Within GGA-PBEsol, orthorhombic TcFeCo$_{2}$ (space group Cmcm, No. 63) is found to have a magnetization M of 0.00 μB/atom.

monoclinic Fe$_{2}$PdSb$_{6}$ (space group P2$_{1}$/c, No. 14) was studied in r²SCAN, where its formation energy equals -0.07 eV/atom.

The (10-14) surface of Ba2Si(BF4)2F6 (space group R3) was studied in r²SCAN, where its surface energy equals 0.34 J/m².

Within r2SCAN+rVV10, perovskite CaMoO$_{3}$ is found to have a largest atom-resolved magnetic moment of 0.85 μ_B, a saturation magnetization of 0.00 T, an abs((N_↑ − N_↓)/(N_↑ + N_↓)) at E$_{F}$ of 0.00 % and a FM stabilisation energy against the most favourable competing order of -94 meV per magnetic atom.

trigonal BaCu$_{2}$S$_{2}$ (space group P-3m1, No. 164) was studied in r²SCAN, where its ε$_{elec}$ from r2SCAN equals 8.32.

Within r2SCAN+U, monoclinic Fe$_{4}$Ga$_{2}$O$_{9}$ (space group C2/m, No. 12) is found to have a formation energy of -1.83 eV/atom.

tetragonal MgNiH$_{4}$ (space group I4/mcm, No. 140) was studied in r²SCAN, where its magnetization M equals 0.00 μB/atom.

Na4InO2F3 (space group R-3m) was studied in r²SCAN, where its volume equals 12.1 A^3/atom.

Within r2SCANh, 4H-strontium manganese trioxide (space group P6$_{3}$/mmc, No. 194) is found to have a computed bandgap of 3.31 eV. Experiment gives SrMnO3 (4H hexagonal perovskite, P63/mmc) a band gap of 2.5 eV (film, UV-Vis transmission).

rhombohedral Sb (space group R-3m) was studied in r2SCAN+D4, where its shear modulus G equals 26 GPa and its Young modulus equals 64 GPa. As measured, it has a shear modulus of 20 GPa (trigonal) and a Young's modulus of 77.9 GPa (as-cast).

Within r²SCAN, WO3 (space group Pmc21) (no spin) is found to have a formation energy of -2.30 eV/atom. As measured, WO3 (P21/c) has a formation enthalpy of -842.9 kJ/mol.

orthorhombic magnesium metasilicate (space group Pnma, No. 62) was studied in r²SCAN, where its compression modulus equals 139 GPa. Experiment gives MgSiO3 (perovskite, Pnma) a bulk modulus of 247 GPa (single crystal, 298 K, isothermal, K0' = 4, X-ray diffraction compression).

Rb2K2TiSiF12 (space group P-3m1) was studied in r²SCAN, where its mass density equals 3.45 g/cm^3, its energy above the lowest-energy combination of other phases equals 12 meV atom⁻¹ and its cohesive energy per atom equals 4.75 eV/atom.

triclinic K$_{2}$Nb$_{4}$O$_{11}$ (space group P1, No. 1) was studied in GGA-PBEsol, where its compression modulus equals 138 GPa.

The (111) surface of Ba2(C2O4)(O2) (space group C2/m) was studied in r²SCAN, where its surface energy equals 0.17 J/m².

Within HSE, BiScS2 (space group C2/c) is found to have a computed bandgap of 0.00 eV.